First-principles data

Task: estimate the MS2 result for a (101) slab of BaCu2As2 [I4/mmm] (11.8 Å thick layer) (remark: doubtful: it includes the strain energy of another functional's geometry).
Answer: γ_surf 0.70 J m-2

Task: estimate the PW91 result for a (001) slab of δ-TiN (14.9 Å thick layer) (remark: doubtful: it includes the strain energy of another functional's geometry).
Answer: γ_surf 1.30 J m-2

Q: What does LDA give for a neutral vacancy on the Se sublattice (V_Se) (site 1 of 3) in gamma-In2Se3 [P6_1] (30-atom supercell, Se-rich conditions) (remark: doubtful: it includes the strain energy of another functional's geometry)?
A: The ΔEf is 1.59 eV.

Q: What does PET-OMat-S (machine-learned potential) give for the neutral Sb self-interstitial (Sb_i) in MnSb2Se4 [P-1] (28-atom supercell, referenced to the pure elements) (remark: not the ground state; doubtful: it includes the strain energy of another functional's geometry)?
A: The ΔEf is 1.54 eV.

Task: estimate the vdW-DF-cx result for the (001) surface of Ruddlesden-Popper Ba2SnO4 [I4/mmm] (6.6 Å film).
Answer: theoretical Eg (direct) 2.574 eV

Q: What does PBEsol give for a neutral vacancy on the P sublattice (V_P) in NbPS [Immm] (30-atom supercell, referenced to the pure elements)?
A: The ΔEf is 1.68 eV.

Task: estimate the PBEsol result for the (11-20) surface of NaYbS2 [R-3m] (7.7 Å film) (remark: 4f levels left out).
Answer: E_vac − E_CBM 2.59 eV

Task: estimate the r2SCAN result for the (11-20) surface of TiAl [P-6m2] (8.6 Å film) (remark: doubtful: it includes the strain energy of another functional's geometry).
Answer: γ_surf 1.60 J m-2

Task: estimate the PBE result for a free-standing 2D crystal of HfSSe (remark: doubtful).
Answer: valence band maximum below the vacuum level 5.94 eV

Q: What does PBE give for YInAl2O6 [R32]?
A: The average electron effective mass is 0.35 m_e.

Task: estimate the r2SCAN result for Cd5ZnSe3Te3 [Cm].
Answer: theoretical widest band gap in the vicinity of the Fermi level 0.835 eV and theoretical energy gap between occupied and unoccupied states 0.835 eV

Q: What does MACE-MPA-0 (machine-learned potential) give for a (001) slab of monoclinic HfO2 [P2_1/c] (10.6 Å thick layer)?
A: The γ_surf is 1.19 J m-2.

Q: What does PBE+D3 give for a neutral O vacancy (site 1 of 3) in monoclinic InGaO3 [C2/m] (30-atom cell, from the pure elements) (remark: doubtful: it includes the strain energy of another functional's geometry)?
A: The ΔEf is 3.84 eV.

In the lab, bulk SiO2 (P42/mnm) shows an optical gap of 8.75 eV (single crystal, 290 K, optical absorption threshold).
Task: estimate the HSE06@PBE result for a (0001) slab of α-quartz SiO2 (7.3 Å thick layer).
Answer: theoretical Eg (direct) 5.582 eV

Q: What does LDA give for a (010) slab of Ti2N2O [Cc] (7.7 Å thick layer)?
A: The valence band maximum below the vacuum level is 6.62 eV.

In experiments on NaCl (Fm-3m), the ionisation energy is 9 eV.
Task: estimate the LDA result for a (001) slab of rock-salt NaCl (8.4 Å thick layer).
Answer: valence band maximum below the vacuum level 6.63 eV